Calculated properties

According to r²SCAN, Li2CoInF7 [Ima2] has a magnetic moment of 0.00 Bohr magnetons per atom.

According to r²SCAN, CrGaBr2F [P4/mmm] (alternating spin-up and spin-down (001) planes) has a magnetic moment of 0.00 Bohr magnetons per atom.

According to MS2, Mg6Co2Ag [P-3m1] has a magnetic moment of 0.35 Bohr magnetons per atom.

According to mTASK, manganese monoselenide [P-3m1] (biaxial ε_∥ = -1%, (0001) plane) has a magnetic moment of 0.00 Bohr magnetons per atom.

According to r²SCAN, Pr2Fe2O3Se2 [I4/mmm] (biaxial ε_∥ = +1.5%, (001) plane) has a magnetic moment of 1.33 Bohr magnetons per atom.

According to r²SCAN, inverse Heusler Mn2CoGe [F-43m] (-2.25% biaxial (001) strain at constant perpendicular cell length) (remark: doubtful: the run may have ended in a false, metastable or unconverged electronic or spin state) has a magnetic moment of 2.15 Bohr magnetons per atom. When unstrained Mn2CoGe (F-43m) is measured, the saturation moment per atom is 0.7475 μB (polycrystal, 5 K, SQUID).

According to r²SCAN, NbMnFeGa [P-43m] has a magnetic moment of 1.27 Bohr magnetons per atom.

According to LDA, manganese aluminium boride MAB phase (biaxial ε_∥ = +2.4%, (100) plane) has a magnetic moment of 0.19 Bohr magnetons per atom.

At the GGA-PBEsol level, TiV3O8 [Pm] (under +1.2% shear between [100] and [010]) shows a magnetic moment of 0.25 Bohr magnetons per atom.

At the BEEF-vdW level, rutile vanadium(IV) oxide shows a magnetic moment of 0.33 Bohr magnetons per atom.

According to r2SCAN+rVV10, Cs4CrGeBr12 [R-3m] has a magnetic moment of 0.15 Bohr magnetons per atom.

According to r²SCAN, NbMoRuCo [F-43m] (+2.4% uniaxial strain parallel to [111]) has a magnetic moment of 0.75 Bohr magnetons per atom.

According to PBEsol+U, CmO2 [Fm-3m] (biaxial ε_∥ = -0.5%, (111) plane) has a magnetic moment of 2.00 Bohr magnetons per atom.

At the r2SCAN+SOC level, Fe4Pt3Mn [Pmmm] shows a magnetic moment of 2.10 Bohr magnetons per atom.

According to r²SCAN, cubic perovskite TlNiF3 (+2% biaxial (110) strain at constant perpendicular cell length) has a magnetic moment of 0.00 Bohr magnetons per atom. Measurements on unstrained TlNiF3 (6H, P63/mmc) find a saturation moment per atom of 0.084 μB (77 K).

According to LDA (VWN), SbNiF6 [R-3] (6 GPa) has a magnetic moment of 0.16 Bohr magnetons per atom.

According to EV93, Cu2NiMoO6 [R3] has a magnetic moment of 0.39 Bohr magnetons per atom.

According to GGA-PBEsol, rhombohedral lanthanum iron oxide (+2% uniaxial deformation along [11-20], cell otherwise fixed) (remark: doubtful: the cells may differ in a second way, such as a distortion that only some of them made, so their differences needn't come from the stated change) has a magnetic moment of 0.61 Bohr magnetons per atom. Experimentally, unstrained LaFeO3 (orthorhombic perovskite, Pnma) has a saturation moment per atom of 0.0088 μB (single crystal, in a saturating field, weak ferromagnetic moment of canted antiferromagnet, bulk).

According to GGA-PBEsol, Ti3Cr3CN5 [P3m1] has a magnetic moment of 0.46 Bohr magnetons per atom.

According to r2SCAN+rVV10, CoRu7 [Fm-3m] (using the CoNi7 cell parameters) has a magnetic moment of 0.00 Bohr magnetons per atom.

At the GGA-PBEsol level, Ba2PrRuO6 [P4/mmm] (+4.5% uniaxial strain parallel to [100]) (remark: doubtful: the run may have ended in a false, metastable or unconverged electronic or spin state) shows a magnetic moment of 0.13 Bohr magnetons per atom.

According to GGA-PBEsol, NaMoIn2F6 [P4/mmm] (P4/mmm order with 33% unlike pairs) has a magnetic moment of 0.30 Bohr magnetons per atom.

At the HSE level, MnAu2Al [Pmmm] shows a magnetic moment of 0.00 Bohr magnetons per atom. As measured, MnAu2Al (L21, Fm-3m) has a saturation moment per atom of 1.05 μB (spontaneous magnetisation at 4.2 or 5 K).

At the GGA-PBEsol level, K4NiO4 [C2/m] (alternating spin-up and spin-down (010) planes) shows a magnetic moment of 0.00 Bohr magnetons per atom.

According to r²SCAN, plutonium antimonide [P4/mmm] has a magnetic moment of 2.87 Bohr magnetons per atom. In the lab, PuSb (Fm-3m) shows a net moment of 0.335 μB/atom (by magnetisation measurements).

At the r²SCAN level, CeSeF [P63/mmc] shows a magnetic moment of 0.33 Bohr magnetons per atom.

At the GGA-PBEsol level, Rh4Co4Hg4Al3Ga [P-43m] shows a magnetic moment of 0.05 Bohr magnetons per atom.

At the LDA level, NbCo4Ti5 [P4/mmm] (remark: doubtful) shows a magnetic moment of 0.00 Bohr magnetons per atom.

According to vdW-DF2, MnPt15 [Pm-3m] has a magnetic moment of 0.22 Bohr magnetons per atom.

At the GGA-PBEsol level, ZnMnAsO [P4/nmm] (up-up-down-down spin configuration) shows a magnetic moment of 0.00 Bohr magnetons per atom.

According to GGA-PBEsol, TaMnPd6 [P4/mmm] (10 GPa) has a magnetic moment of 0.56 Bohr magnetons per atom.

At the vdW-DF-cx level, KTiF2Cl2 [P4/mmm] shows a magnetic moment of 0.17 Bohr magnetons per atom.